Calculated properties

Task: estimate the DFT-r2SCAN result for tetragonal SnAl2Cu13S16 (space group I-42m).
Answer: polarization-dependent reflectance difference (555 nm) 0 points

Task: estimate the r²SCAN's bands fitted to HSE06's (with spin-orbit coupling) result for stannite-type ZnCu2SiTe4 (temperature: 600, bands: hse06, carriers: electrons, doping: 19).
Answer: Eg used (HSE06+SOC) 0.83 eV

Q: What does DFT-r2SCAN give for tetragonal ordered Be2PdSe2.5S0.5 (space group P-4m2)?
A: The calculated density is 5.13 g/cm3, the E_hull (compound itself excluded from the hull) is 29 meV atom⁻¹ and the cohesive energy of the solid is 4.02 eV per atom.

Task: estimate the r²SCAN+U result for cubic CrLiO2 (space group Fd-3m).
Answer: highest magnetic moment on any atom 2.41 μB, saturation magnetization 0.00 T and energy of the lowest non-ferromagnetic order relative to the ferromagnetic state -45 meV per magnetic atom
In experiments on CrLiO2 (R-3m), the ordered moment is 2.68 μB (for Cr, neutron diffraction).

Q: What does Boltzmann equation in r²SCAN give for Ag2InAlTe4 (space group I-4) (temperature: 300)?
A: The lattice thermal conductivity (κxx + κyy + κzz)/3 at 300 K (r2SCAN, BTE) is 1.58 W m⁻¹ K⁻¹, the lowest principal lattice thermal conductivity at 300 K from the phonon Boltzmann equation with r2SCAN force constants is 1.55 W m⁻¹ K⁻¹, the highest-to-lowest directional ratio of lattice thermal conductivity κl at 300 K obtained by solving the BTE with r2SCAN force constants is 1.03, the ⟨Γ/ω⟩ (phonon BTE, r2SCAN, 300 K) is 3.40 % and the off-diagonal share of the lattice thermal conductivity at 300 K from r2SCAN Boltzmann transport is 4.61 %.

Task: estimate the DFT-r2SCAN result for orthorhombic FeNi2S3 (space group Pmmn).
Answer: formation energy from the elements -0.44 eV per atom

Task: estimate the r²SCAN+rVV10 result for orthorhombic Zn3Au2 (space group Fdd2).
Answer: maximum plasma frequency over all directions 6.56 eV

Q: What does r²SCAN+rVV10 give for rhombohedral Ag3K2CsP2 (space group R-3m)?
A: The shear elastic modulus is 16 GPa and the Young's modulus E is 40 GPa.

Q: What does DFT-HSE06 give for monoclinic ordered Hf0.5Zr0.5O2 (space group Pc)?
A: The calculated direct gap Eg^dir is 5.98 eV, the calculated density is 8.24 g/cm3 and the E_hull (compound itself excluded from the hull) is 23 meV atom⁻¹.

Task: estimate the DFT-r2SCAN result for CsPt9CuSiAs2 (space group Amm2).
Answer: electron-phonon resistivity at 300 K 65.4 μΩ-cm

Q: What does r²SCAN+DMFT at 600 K with a fixed double counting give for trigonal Co2Fe7 (space group P-3m1)?
A: The paramagnetic PF (DMFT, 600 K) is 0.0 μW/(cm K²).

Q: What does DFT-r2SCAN give for tetragonal Ni2WC8N8 (space group I4/mcm)?
A: The κL along a at 300 K (BTE, r2SCAN) is 2.28 W m⁻¹ K⁻¹, the lattice thermal conductivity along the b axis at 300 K (BTE, r2SCAN) is 2.28 W m⁻¹ K⁻¹, the κph ∥ c (300 K, BTE, r2SCAN) is 3.11 W m⁻¹ K⁻¹, the Λ50 at 300 K (phonon BTE, r2SCAN) is 18.1 nm, the r2SCAN-BTE orientationally averaged lattice thermal conductivity at 300 K in the isotopically pure limit is 2.56 W m⁻¹ K⁻¹ and the 4ph scattering rate Γ_4ph normalised by the total rate for heat-carrying modes at 300 K (BTE with r2SCAN force constants) is 42.2 %.

Task: estimate the DFT-r2SCAN result for orthorhombic Nb2LaO6 (space group Pnma).
Answer: hyperbolic bandwidth 0.21 eV, C* 7, lightness L* 38, color coordinate a* -2, b* color value (+ yellow, − blue) -6 and solar absorptivity of a planar surface 78 %

Q: What does r²SCAN+U with the gap of HSE06, with independent particles give for monoclinic VNbO4 (space group C2/m)?
A: The imaginary refractive index k of the film at 193 nm is 0.75 and the Re(ñ) of the film at 193 nm is 2.81.

Task: estimate the DFT-r2SCAN result for tetragonal Cd2CuTlSb2Se6 (space group I-42m).
Answer: K0 25 GPa

Task: estimate the r²SCAN+U result for HfV2O6 (space group C2/m).
Answer: highest magnetic moment on any atom 0.73 μB, saturation magnetization 0.00 T and energy of the lowest non-ferromagnetic order relative to the ferromagnetic state -1 meV per magnetic atom